{"formula": "Co3Pt", "sg": "P63/mmc", "case": "double counting: fixed, kelvin: 1200", "xc": "PBEsol+DMFT at 1200 K with a fixed double counting, paramagnetic", "gap in the paramagnetic DMFT spectral function [eV]": 0.0, "DMFT quasiparticle mass enhancement m*/mb": 2.2, "DMFT electronic specific heat coefficient per formula unit [mJ/(mol K²)]": 58.7, "largest long-lived local moment of the paramagnet along a single axis from dynamical mean-field theory [μB]": 1.2, "maximum root-mean-square z component of the instantaneous local moment in DMFT [μB]": 1.71}
{"formula": "CsAgSiAs2", "sg": "Cccm", "xc": "r2SCAN", "B0 [GPa]": 23}
{"formula": "Mg2NbNi3Sb3", "sg": "P3m1", "xc": "PBE", "atomic volume [Å^3/atom]": 19}
{"formula": "Fe2NBr3", "sg": "C2/m", "xc": "r2SCAN+U+rVV10", "magnetic moment per atom [μB per atom]": 0.0}
{"formula": "Br3C2InO4", "sg": "C2/m", "xc": "r2SCAN+rVV10", "atomic volume [Å^3/atom]": 22}
{"formula": "Be(NH2)Br", "sg": "P2221", "xc": "HSE06", "computed band gap [eV]": 6.1}
{"formula": "disilver carbonate", "sg": "P1", "experiment": "Ag2CO3 (P21/m): formation enthalpy = -505.8 kJ/mol (298 K)", "xc": "PBE+D3", "formation energy per atom [eV/atom]": -0.7}
{"formula": "O8PbZr3", "sg": "P1", "xc": "HSE06", "computed Eg^dir [eV]": 3.44}
{"formula": "Ca2F7Y", "sg": "I4/mmm", "xc": "HSE06", "computed Eg^dir [eV]": 7.96}
{"formula": "F6PbTh", "sg": "P-6", "xc": "HSE06", "computed Eg^dir [eV]": 7.32, "density ρ [g/cm³]": 6.66, "E_hull (compound itself excluded from the hull) [meV per atom]": 11}
{"formula": "CsNaTe3", "sg": "Cmc21", "case": "treated as non-magnetic", "xc": "r2SCAN+rVV10", "density ρ [g/cm³]": 4.72, "cohesive energy Ec [eV/atom]": 2.63}
{"formula": "F6GaLiRb2", "sg": "Fm-3m", "xc": "r2SCAN", "B0 [GPa]": 50}
{"formula": "B2BeCa2O6", "sg": "C2", "xc": "r2SCAN+rVV10", "magnetic moment per atom [μB per atom]": 0.0}
{"formula": "CaGaPt", "sg": "Pnma", "experiment": "volume = 20.14 Å³/atom (diffraction)", "xc": "r2SCAN+rVV10", "atomic volume [Å^3/atom]": 20}
{"formula": "calcite-type magnesium carbonate", "experiment": "formation enthalpy = -1111 kJ/mol, or -2.303 eV/atom (298 K)", "xc": "r2SCAN+U", "formation energy per atom [eV/atom]": -2.3}
{"formula": "FeMgMo2O8", "sg": "C2/m", "xc": "r2SCAN+U", "formation energy per atom [eV/atom]": -2.1}
{"formula": "F4MgNa2", "sg": "Pbam", "xc": "r2SCAN", "density ρ [g/cm³]": 2.97, "E_hull (compound itself excluded from the hull) [meV per atom]": 12, "cohesive energy Ec [eV/atom]": 4.39}
{"formula": "CaNO4Y", "sg": "Cm", "xc": "an optimally tuned hybrid with spin-orbit coupling", "computed band gap [eV]": 5.0}
{"formula": "Cl4I2MoRb2", "sg": "I4/mmm", "xc": "r2SCAN+U+rVV10", "atomic volume [Å^3/atom]": 32}
{"formula": "CrO6Sb3", "sg": "R3m", "xc": "r2SCAN+U", "site magnetic moment (max.) [μB]": 2.33, "net magnetization [T]": 0.00, "energy of the lowest non-ferromagnetic order relative to the ferromagnetic state [meV per magnetic atom]": -1}
{"formula": "Mn3NiSb2", "sg": "P4/nmm", "xc": "r2SCAN", "formation energy per atom [eV/atom]": -0.2}
{"formula": "SrPtGe2As", "sg": "I4mm", "xc": "r2SCAN", "formation energy per atom [eV/atom]": -0.7}
{"formula": "tetragonal lead(II) titanate", "xc": "r2SCAN+rVV10", "magnetic moment per atom [μB per atom]": 0.0}
{"formula": "GdLiS4Si", "sg": "I-4", "xc": "r2SCAN", "computed Eg^dir [eV]": 1.59}
{"formula": "As2BaBe2", "sg": "I4/mmm", "xc": "r2SCAN+rVV10", "atomic volume [Å^3/atom]": 20}
{"formula": "NiPaPt2", "sg": "Cmcm", "xc": "r2SCAN", "atomic volume [Å^3/atom]": 17}
{"formula": "RbMgAlF6", "sg": "F-43m", "xc": "r2SCAN0", "computed Eg^dir [eV]": 11.19, "density ρ [g/cm³]": 3.65, "E_hull (compound itself excluded from the hull) [meV per atom]": 84}
{"formula": "Au3KPo2", "sg": "P-3m1", "xc": "r2SCAN+rVV10", "B0 [GPa]": 20}
{"formula": "AlLi5Si2", "sg": "P-4m2", "xc": "PBE", "magnetic moment per atom [μB per atom]": 0.0}
{"formula": "Co4La4O11", "sg": "Pm", "xc": "r2SCAN", "maximum altermagnetic spin splitting [eV]": 0.10, "average AM spin splitting [eV]": 0.011, "energy of the lowest non-altermagnetic order relative to the lowest altermagnetic order [meV per magnetic atom]": 10.2}
{"formula": "BeGe2Ru3Ti3", "sg": "P-62m", "xc": "r2SCAN", "shear modulus G [GPa]": 121, "Young's modulus [GPa]": 303}
{"formula": "Cs3FeBr5", "sg": "I4/mcm", "xc": "r2SCAN+U", "density ρ [g/cm³]": 3.92, "E_hull (compound itself excluded from the hull) [meV per atom]": -7}